Computed values

MoBiO$_4$ (Cmcm) was studied in HSE06 (remark: without scattering by electrons; metallic, and in good metals electrons carry most of the heat; the lattice part leaves out scattering by electrons, so may be too high), where its κ$_{lat}$ (a axis, 300 K, HSE06 BTE) equals 5.04 W/m·K, its lattice thermal conductivity along the b axis at 300 K from the Boltzmann transport equation with HSE06 equals 1.78 W/m·K, its component of the lattice thermal conductivity tensor along c at 300 K (DFT-HSE06, BTE) equals 2.99 W/m·K, its direction-averaged LTC in the isotopically pure limit at 300 K (phonon BTE at the HSE06 level) equals 3.28 W/m·K and its κ$_L$ along the highest-κ$_L$ direction (BTE, HSE06, 300 K) equals 5.04 W/m·K.
orthorhombic magnesium silicon nitride (Pna2$_1$) was studied in PBEsol, where its computed band gap equals 4.0 eV. Experiment gives it a band gap of 5.6 eV (X-ray emission and absorption).
Within the Boltzmann equation for a metal (on r2SCAN's electron-phonon coupling, with PBEsol's spin-orbit correction), AgSbTe (C2/m) is found to have an electron λ$_{mfp}$ (300 K, r2SCAN, any SOC correction applied) of 7.0 nm, an electron-phonon resistivity ρ$_e$-ph at T = 300 K of 120.42 uOhm cm, an electrical resistivity of a square nanowire 8 nm wide at 300 K (r2SCAN, with any SOC correction) of 167.6 uOhm cm, a Drude momentum relaxation time of electrons at 300 K in r2SCAN, with any spin-orbit coupling correction included of 12.4 fs, a resistivity along the most resistive direction divided by that along the least resistive (r²SCAN, any spin-orbit correction included) of 4.35 and a r2SCAN electron-phonon resistivity at 300 K in the lowest-resistivity direction, including any SOC correction of 63.95 uOhm cm.
Within r²SCAN, L21 InZrAu$_2$ is found to have a ρ of 12.84 g cm⁻³, a cohesive energy per atom of 4.26 eV atom⁻¹ and a DOS(E$_F$) of 0.31 per eV per atom.
Within r²SCAN, Rb2NdP5O15 (Cc) (remark: 4f moments left out) is found to have a magnetic moment of 0.0 μ_B/atom.
cadmium indium selenide (I$\bar{4}$2m) was studied in r2SCAN+rVV10, where its magnetic moment equals 0.0 μ_B/atom.
Within Boltzmann equation in r2SCAN+rVV10, 4H-tin disulfide is found to have a wave-like tunneling fraction of the lattice thermal conductivity at 300 K from the Boltzmann transport equation with r2SCAN of 0.87 %, a κ$_L$ anisotropy (max/min) at 300 K from the r²SCAN phonon BTE of 8.55, a κ$_{lat}$ along the lowest-conductivity axis (T = 300 K, BTE, r²SCAN) of 1.87 W/m·K, an average phonon linewidth-to-frequency ratio at 300 K from the Boltzmann transport equation with r2SCAN of 1.84 % and a r2SCAN orientation-averaged lattice thermal conductivity κ$_{lat}$ at T = 300 K (dispersion included for layered and chain crystals) of 11.3 W/m·K.
Hf$_6$ScN (C2/c) was studied in r²SCAN, where its incompressibility equals 118 GPa.
chalcopyrite SnMgP$_2$ was studied in r2SCAN+rVV10, where its lattice thermal conductivity κ$_a$ at 300 K from r2SCAN BTE calculations equals 17.92 W/m·K, its κ$_{ph}$(300 K) parallel to b from the Peierls–Boltzmann equation at the r²SCAN level equals 17.92 W/m·K, its lattice thermal conductivity along the c axis at 300 K (BTE, r2SCAN) equals 20.27 W/m·K, its Λ at κ$_{cum}$/κ$_L$ = 0.5 (r2SCAN phonon BTE, 300 K) equals 240.9 nm, its r2SCAN-BTE orientationally averaged lattice thermal conductivity at 300 K in the isotopically pure limit equals 19.73 W/m·K and its four-phonon contribution to the total scattering rate of heat-carrying phonons at 300 K (BTE, r2SCAN) equals 8.2 %.
Sc$_2$PbTe$_4$ (Pnma) was studied in r2SCAN+rVV10, where its ρ equals 6.28 g cm⁻³, its energy above the lowest-energy combination of other phases equals 22 meV/atom and its cohesive energy per atom equals 4.20 eV atom⁻¹.
Within r²SCAN, Mn$_4$Na$_3$Te$_6$ (C2/m) is found to have a ρ of 4.44 g cm⁻³, an energy above the lowest-energy combination of other phases of 42 meV/atom, a cohesive energy per atom of 3.04 eV atom⁻¹ and a DOS(E$_F$) of 0.30 per eV per atom. As measured, Mn4Na3Te6 (C2/m) has a density of 3.952 g/cm³ (single crystal, X-ray density, single-crystal X-ray diffraction).
WO3 (P4/nmm) was studied in r2SCANh, of the electrons alone, at long wavelengths, where its birefringence δ equals 0.442 and its index of refraction equals 2.310. When WO3 (P21/c) is measured, the size of the birefringence is 0.42 (single crystal, 298 K, maximum birefringence, modified Chaulnes method) and the refractive index is 2.5 (single crystal, 298 K, mean of principal indices, modified Chaulnes method).
Ni$_3$CuO$_4$ (Cmmm) was studied in r2SCAN+U, where its ρ equals 6.79 g cm⁻³ and its energy above the lowest-energy combination of other phases equals 35 meV/atom.
Within Boltzmann equation in PET-MAD, on a structure that the potential relaxed and DFT didn't, Cu2GeS3 (Cc) (temperature: 300) is found to have a fraction of the scattering of heat-carrying phonons arising from four-phonon (4ph) processes at 300 K in a Boltzmann transport calculation with a machine learning interatomic potential (MLIP) of 14.3 %, a thermal-conductivity-weighted median phonon mean free path at 300 K from the BTE with a machine-learning interatomic potential of 116.3 nm, an a-axis lattice thermal conductivity at 300 K (BTE, machine-learned potential) of 5.91 W/m·K, a MLIP-BTE κ$_l$ ∥ b at 300 K of 4.40 W/m·K and a lattice thermal conductivity along the c axis at 300 K (BTE, MLIP) of 5.71 W/m·K. Measurements on Cu2GeS3 (Cc) find a thermal conductivity of 1.2 W/(m K) (polycrystal, 298 K).
Within the bands' velocities (r2SCAN, with PBEsol's spin-orbit correction), In$_4$BiTe$_3$ (I4/mmm) is found to have a plasma energy ħω_p calculated with r2SCAN, including any SOC shift of 5.62 eV.
Within QSGW, platinum disulfide (P$\bar{3}$m1) is found to have a computed band gap of 0.6 eV. When it is measured, the band gap is 0.95 eV.
PtAs (P-3m1) was studied in the Boltzmann equation for a metal (on r2SCAN's electron-phonon coupling, with PBEsol's spin-orbit correction), where its electron λ$_{mfp}$ (300 K, r2SCAN, any SOC correction applied) equals 10.7 nm, its resistivity due to phonon scattering at 300 K, calculated with the r2SCAN functional and any correction for spin-orbit interaction equals 11.00 uOhm cm, its electrical resistivity of a square nanowire 8 nm wide at 300 K (r2SCAN, with any SOC correction) equals 20.6 uOhm cm, its Drude momentum relaxation time of electrons at 300 K in r2SCAN, with any spin-orbit coupling correction included equals 10.6 fs, its resistivity along the most resistive direction divided by that along the least resistive (r²SCAN, any spin-orbit correction included) equals 1.92 and its r2SCAN electron-phonon resistivity at 300 K in the lowest-resistivity direction, including any SOC correction equals 9.24 uOhm cm.
Within r²SCAN, Sr-122 (I4/mmm) is found to have a shear modulus G of 33 GPa and an E of 83 GPa.
Within HSE06, orthorhombic perovskite RhNdO$_3$ is found to have an average volume per atom of 12 Å3/atom. In experiments on RhNdO3 (Pnma), the volume is 12.01 Å³/atom (294 K, diffraction).
The (103) surface of MgCdZn2Se4 (I-42m) was studied in r2SCAN+rVV10, where its specific surface energy equals 0.7 J/m2.
Within r2SCAN+U, MoK$_2$F$_5$ (C2/c) is found to have a ρ of 3.18 g cm⁻³ and an energy above the lowest-energy combination of other phases of -2 meV/atom.
Within HSE06, Nb$_4$Ba$_3$O$_{12}$ (Im$\bar{3}$m) (remark: without scattering by electrons; metallic, and in good metals electrons carry most of the heat; the lattice part leaves out scattering by electrons, so may be too high) is found to have an electronic thermal conductivity at 300 K from the Wiedemann–Franz law (r2SCAN) of 39.00 W/m·K, a κ$_{lat}$ (a axis, 300 K, HSE06 BTE) of 8.93 W/m·K, a lattice thermal conductivity along the b axis at 300 K from the Boltzmann transport equation with HSE06 of 8.93 W/m·K, a component of the lattice thermal conductivity tensor along c at 300 K (DFT-HSE06, BTE) of 8.93 W/m·K, a direction-averaged LTC in the isotopically pure limit at 300 K (phonon BTE at the HSE06 level) of 8.96 W/m·K and a κ$_L$ along the highest-κ$_L$ direction (HSE06, 300 K) of 8.93 W/m·K.
Within HSE06, ZnGaAsS (R3m) (remark: with a line 81% as strong at 310 cm⁻¹) is found to have a strongest IR-active phonon frequency from the HSE06 hybrid functional of 241 cm⁻¹.
Bi$_2$CaO$_6$ (P$\bar{3}$1m) was studied in r²SCAN, where its ρ equals 6.94 g cm⁻³, its energy above the lowest-energy combination of other phases equals 28 meV/atom and its cohesive energy per atom equals 4.11 eV atom⁻¹.